DFT results

Calculations on Al3C3Gd in P6_3/mmc with DFT (PBEsol) yield a density of states within about 0.4 eV of the Fermi level of 0.068 states/eV per atom, a spin polarisation near the Fermi level of 55.37 % and a largest spin moment on one atom of 6.901 μB.

Calculations on the neutral C_{i} defect in CHfRuW in P-6m2 (32-atom simulation cell) with TASK yield a density of states within about 0.4 eV of the Fermi level of 0.458 states/eV per atom.

Calculations on Ge5Sc10Ta in Amm2 (two widely spaced dopants) with mBEEF yield a density of states within about 0.4 eV of the Fermi level of 0.725 states/eV per atom.

With hybrid DFT (HSE06), we obtain for the Ru_{Ir} defect in IrOTi3 in Cmcm (sublattice concentration 1/6) a density of states within about 0.4 eV of the Fermi level of 0.431 states/eV per atom.

With HSE03, we obtain for MgRh6SiAs3 in P-6m2 a density of states within about 0.4 eV of the Fermi level of 0.353 states/eV per atom.

Calculations on the neutral Cu_{Al} defect (next to 8 Cu and 4 Ni) in Al2Cu5Ni in P4/mmm (32-atom simulation cell) with WC yield a density of states within about 0.4 eV of the Fermi level of 0.379 states/eV per atom.

With DFT (PBEsol), we obtain for the Cd_{Ga} defect in AuGa2 in I4/mmm ((001)-oriented, in-plane biaxial strain of -1%, 1 of 16 sites doped) a density of states within about 0.4 eV of the Fermi level of 0.310 states/eV per atom.

Calculations on Ni3Sr2 in Cmce with r2SCAN+rVV10 yield a density of states within about 0.4 eV of the Fermi level of 0.755 states/eV per atom.

With r2SCAN+D3(BJ), we obtain for the P_{S} defect (site 2 of 4) in Hf4S4SeTe3 in P3m1 (sublattice concentration 1/12) a density of states within about 0.4 eV of the Fermi level of 0.220 states/eV per atom.

Calculations on MgLa2Y in P4mm with DFT (PBEsol) yield a density of states within about 0.4 eV of the Fermi level of 1.245 states/eV per atom.

With DFT (LDA), we obtain for the Zn_{Ge} defect in GeNi5Si in P4/mmm (sublattice concentration 1/4) a density of states within about 0.4 eV of the Fermi level of 0.800 states/eV per atom.

With DFT (r2SCAN), we obtain for the Cu_{Pd} defect in BMgPdRh2 in P2/m (sublattice concentration 1/6) a density of states within about 0.4 eV of the Fermi level of 0.687 states/eV per atom.

With hybrid DFT (HSE06), we obtain for AuHfPtZr in P4mm a density of states within about 0.4 eV of the Fermi level of 0.527 states/eV per atom, a shear modulus (Hill average) of 68.67 GPa, a Young's modulus (Hill average) of 179.3 GPa, an elastic constant C11 of 216.1 GPa, an elastic constant C12 of 124.1 GPa and an elastic constant C13 of 120.3 GPa.

Calculations on the Na_{Hf} defect (site 3 of 3) in C7Hf5Ti2 in P-1 (sublattice concentration 1/10) with hybrid DFT (HSE06) yield a density of states within about 0.4 eV of the Fermi level of 0.222 states/eV per atom.

With BEEF-vdW, we obtain for In2Ni in Fddd a density of states within about 0.4 eV of the Fermi level of 0.450 states/eV per atom.

Calculations on CHf4N5Ti2 in P3m1 with DFT (r2SCAN) yield a density of states within about 0.4 eV of the Fermi level of 0.296 states/eV per atom.

With DFT (r2SCAN), we obtain for Co6NiPt2 in C2/m a density of states within about 0.4 eV of the Fermi level of 0.866 states/eV per atom, a spin polarisation near the Fermi level of -71.82 % and a largest spin moment on one atom of 1.952 μB.

With DFT (PBEsol), we obtain for FePd5Au2 in I4/mmm a density of states within about 0.4 eV of the Fermi level of 1.059 states/eV per atom and a largest spin moment on one atom of 3.371 μB.

Calculations on the Au_{Ti} defect in anti-CdI2-type OTi2 (x_Au = 5.56%) with DFT (r2SCAN) yield a density of states within about 0.4 eV of the Fermi level of 0.446 states/eV per atom.

With DFT (r2SCAN), we obtain for the Nb_{Ta} defect (next to 13 Ta and 1 Te) in a sheet of Ta5Te2 (sublattice concentration 1/20) a density of states within about 0.4 eV of the Fermi level of 0.639 states/eV per atom.

With HSEsol, we obtain for Zn substituting for Mo in A15 Mo3Al in Pm-3n (1 in 24) a density of states within about 0.4 eV of the Fermi level of 0.382 states/eV per atom.

Calculations on CeGe2Pd2 in I4/mmm with hybrid DFT (HSE06) yield a density of states within about 0.4 eV of the Fermi level of 0.416 states/eV per atom, a spin polarisation near the Fermi level of 0.15 % and a largest spin moment on one atom of 0.959 μB. Experiment gives CeGe2Pd2 (I4/mmm) an ordered moment of 0.85 μB (for Ce, at 1.8 K, by neutron diffraction, on a polycrystal).

Calculations on the Zn_{V} defect in C15 Laves phase TaV2 (sublattice concentration 1/16) with hybrid DFT (HSE06) yield a density of states within about 0.4 eV of the Fermi level of 0.571 states/eV per atom.

With DFT (PBEsol), we obtain for the neutral v_{Cu} defect in Al3CuNiRu in P3m1 (36-atom simulation cell) a density of states within about 0.4 eV of the Fermi level of 0.460 states/eV per atom.